First-principles data

r²SCAN gives Nb3Rh (Fm-3m) (remark: without LO-TO splitting) an ω_max(Γ) of 227 cm⁻¹.

HSE06 predicts that MnP-type PtGe (Pnma) has a lowest optical phonon frequency at Γ (imaginary shown as negative) of 45.98 cm⁻¹.

PBEsol predicts that Sr2AsBr (R-3m) ((0001) plane strained biaxially by +3.6%, remaining dimensions unchanged) (remark: without LO-TO splitting) has an ω_max(Γ) of 143 cm⁻¹.

PBEsol gives SrGeP2O8 (C2/m) (ε = +1% along [010], all other strain components zero) a computed smallest valence-to-conduction band gap at the same k-point of 4.349 eV.

PET-MAD-S 1.6+D3(BJ) (machine-learned potential) predicts that SbScF6 (R-3) (remark: doubtful: it relaxed to a cell whose proportions differ from the given one's by over 8%) has a lowest optical phonon frequency at Γ (imaginary shown as negative) of 75.44 cm⁻¹.

MS-B86bl predicts that GdFe2 (F-43m) has a magnetization M of 1.27 μ_B/atom. In experiments on GdFe2 (C15, Fd-3m), the saturation moment per atom is 1.12 μB.

r²SCAN gives WOBr3 (C2/m) (+1% uniaxial strain along [100]) a DOS near EF (about ±0.2 eV) of 0.888 states/eV per atom.

TASK gives InGa2P3 (I-4m2) (+3% biaxial strain in the (001) plane, other dimensions held) a computed smallest valence-to-conduction band gap at the same k-point of 1.931 eV.

LDA predicts that Zr3As (Pm-3n) has a lowest optical phonon frequency at Γ (imaginary shown as negative) of 72.76 cm⁻¹.

HSE06 gives HfZrSn (P4/nmm) a computed band-gap energy of 0.00 eV.

r²SCAN predicts that Y2Sc3In2N7 (R3m) (-3% biaxial strain in the (0001) plane) has a mean atomic volume of 12.1 Å³/atom.

PBEsol predicts that PdRhCo3 (Cmmm) has a mean atomic volume of 12.0 Å³/atom.

r²SCAN gives In2Ga2As3Sb (P3m1) (at 2 GPa) a lowest optical phonon frequency at Γ (imaginary shown as negative) of 27.85 cm⁻¹.

HSE06 gives SrAl2O4 (P21/m) a computed smallest valence-to-conduction band gap at the same k-point of 6.524 eV. When SrAl2O4 (P21) is measured, the optical gap is 6.5 eV (onset of fundamental absorption in VUV spectra).

PBEsol gives In2Ga2Sb3As (P3m1) a lowest optical phonon frequency at Γ (imaginary shown as negative) of 29.54 cm⁻¹.

LDA gives GeCd2Zn3O6 (R3) (remark: doubtful: it includes the strain energy of another functional's geometry) a ΔHf of -1.47 eV atom⁻¹.